DFT (r2SCAN) run on ordered Mg0.2Hg0.4Zn0.4Te in I-4m2, #119 (remark: without LO-TO splitting) finished: highest Γ-point phonon frequency = 281 cm^-1
PET-OMat-S (machine-learned potential) run on Pt2NiZn in Cmmm finished: frequency of the lowest Γ-point optical mode (negative values denote imaginary frequencies) = 37.89 cm^-1
PET-MAD-S 1.6+D3(BJ) (machine-learned potential) run on double perovskite strontium aluminum niobate finished: average volume per atom = 12 Å³/atom
DFT (r2SCAN) run on Y2SeS2 in C2/c finished: average volume per atom = 27 Å³/atom
TM run on IrCu in P4/nmm, #129, using the AgCu cell parameters (remark: doubtful: the cell isn't fully relaxed) finished: D(E) averaged from about 0.2 eV below to about 0.2 eV above EF = 0.743 states/eV per atom, avg. Fermi velocity vF = 3.132 10⁵ m/s
DFT (r2SCAN) run on NbPt2 in Immm, +3% uniaxial strain along [010] finished: average volume per atom = 16 Å³/atom; vs measured: unstrained NbPt2 (Immm): volume = 15.60 Å³/atom (diffraction)
DFT-PBEsol run on ordered AlP0.8As0.2 in I-4, #82 finished: elastic stiffness constant C13 = 63.94 GPa, elastic stiffness constant C33 = 123.7 GPa, elastic stiffness constant C44 = 57.48 GPa, VRH Poisson's ratio = 0.276, empirical Vickers hardness estimate = 6.674 GPa, longitudinal sound speed in the polycrystalline material = 7.353 km/s
hybrid DFT (HSE06) run on CuSnF6 in P-1 finished: lattice parameter a = 5.252 angstrom, unit-cell edge length b = 5.368 angstrom, unit cell dimension c = 5.449 angstrom, density = 4.272 g/cm3, mean NN distance = 1.935 angstrom, shortest Cu–X distance (X in the first shell) = 1.936 angstrom
DFT-PBEsol run on Mn3Fe in Pm-3m, #221 finished: D(E) averaged from about 0.4 eV below to about 0.4 eV above EF = 1.472 states/eV per atom
DFT-PBEsol run on Sn2GeSi9 in P3m1, +2.4% uniaxial strain along [0001], other dimensions held finished: frequency of the lowest Γ-point optical mode (negative values denote imaginary frequencies) = 38.67 cm^-1
DFT-PBEsol run on Sc4InAl in P-6m2 finished: in-plane ρ0 × λ (⊥ c) = 18.96 10⁻¹⁶ Ω m², product of resistivity and electron mean free path along the c direction = 8.536 10⁻¹⁶ Ω m², VRH Poisson's ratio = 0.246, longitudinal sound speed in the polycrystalline material = 5.681 km/s, transverse elastic wave velocity in the polycrystal = 3.296 km/s, Debye temperature from elastic constants = 391.6 K
revTPSS run on Cs2KH6N3 in Cm (remark: doubtful: it includes the strain energy of another functional's geometry) finished: E_mix (ref. CsH2N and KH2N, both Cm) = 3.140 meV atom⁻¹